Computed values

Task: estimate the revTPSS result for Na2Te in Fm-3m.
Answer: volume per atom 32.9 Å3/atom
In the lab, Na2Te (Fm-3m) shows a volume of 32.42 Å³/atom (diffraction).

Q: What does r²SCAN give for γ′-AlNi₃?
A: The volume per atom is 10.9 Å3/atom.